cubic SrTiO3 in Pm-3m, at 8 GPa / DFT (r2SCAN) / calculated VBM–CBM gap: 2.32 eV; vs lab value: SrTiO3 (cubic perovskite, Pm-3m) at ambient pressure: band gap = 3.2 eV
Fe2PtNi in P4/mmm / DFT (PBE) / calculated VBM–CBM gap: 0.00 eV
trigonal SeTe3Zr2 in P3m1, [11-20]–[0001] shear strain: +1.5% / PBE+D3(BJ) / calculated VBM–CBM gap: 0.00 eV
tetragonal CoFe3 intermetallic in P4/mmm / rSCAN / calculated VBM–CBM gap: 0.00 eV
tetragonal Cd2OS in P4/mmm, -0.5% (110) biaxial strain / DFT (PBEsol) / calculated VBM–CBM gap: 0.00 eV
orthorhombic HfO4Si in Cmmm, +2.4% (100) biaxial strain / HSE06@PBE / calculated VBM–CBM gap: 3.79 eV; vs lab value: unstrained HfO4Si (amorphous): band gap = 6.0 eV
α-ClCs in Pm-3m, +1.5% (111) biaxial strain / GW (G0W0 from PBE) / calculated VBM–CBM gap: 7.82 eV; vs lab value: unstrained ClCs (Pm-3m): band gap = 8.3 eV
triclinic Mg2S3SeZn2 in P1, 50% unlike-species pairs, Cm ordering / B3LYP / calculated VBM–CBM gap: 3.62 eV